Computed values

[HISS] tetragonal PtRhW (space group P4/nmm): volume = 14.7 A^3/atom
[DFT (r2SCAN)] wurtzite CdSe (space group P6₃mc): volume = 28.9 A^3/atom [observed: volume = 28.05 Å³/atom (diffraction)]
[DFT (PBEsol)] tetragonal HfIr₂Sc (space group I4/mmm): volume = 16.6 A^3/atom
[DFT (r2SCAN)] monoclinic CNS₂Y₄ (space group P2/m): volume = 18.3 A^3/atom
[AM05] SrAuAs (space group P-6m2): volume = 24.5 A^3/atom
[WC] tetragonal AuGaNi₂ (space group P4/mmm), ε_biax = -1.2% in the (001) plane: volume = 12.9 A^3/atom
[hybrid DFT (HSE06)] rhombohedral HgTe₂Zn (space group R3m): volume = 32.1 A^3/atom
[DFT (PBEsol)] cubic AuLi (space group P2₁3): volume = 14.9 A^3/atom